DFT results

formula, symmetry, system, measured, theory, remark, result
AgNO3, R-3c, -, AgNO3 (Pbca): volume = 12.97 Å³/atom (diffraction), CHGNet 0.3.0 (machine-learned potential), -, atomic volume 10.4 Å^3/atom
Au7Ni, Fm-3m, -, -, SevenNet-l3i5 (machine-learned potential), -, atomic volume 17.4 Å^3/atom
Pb3S4Sn, R-3m, at 2 GPa, -, LDA, -, atomic volume 23.4 Å^3/atom
N4Sn3, Pnma, -, -, PET-MAD-S 1.6+D3(BJ) (machine-learned potential), -, atomic volume 12.6 Å^3/atom
MoNbPd, P4/nmm, -1% biaxial strain in the (001) plane, -, PBEsol, without LO-TO splitting, ω_max(Γ) 270 1/cm
Mo4W5, P-3m1, +4.5% shear strain between [1-100] and [0001], -, r2SCAN, doubtful, strain energy per atom 15.29 meV/atom
NS3Y4, Cmmm, -, -, HSE06, -, "density of states N(E) averaged over approximately EF ± 0.2 eV 0.309 states/eV per atom; GH 70.00 GPa; Young's modulus (Voigt–Reuss–Hill average) 172.4 GPa; ν (Hill average) 0.231; polycrystalline P-wave velocity 6.331 km s⁻¹; speed of sound (shear waves, polycrystal) 3.743 km s⁻¹"
rucklidgeite (Bi2PbTe4), -, -, -, r2SCAN+rVV10, -, atomic volume 34.8 Å^3/atom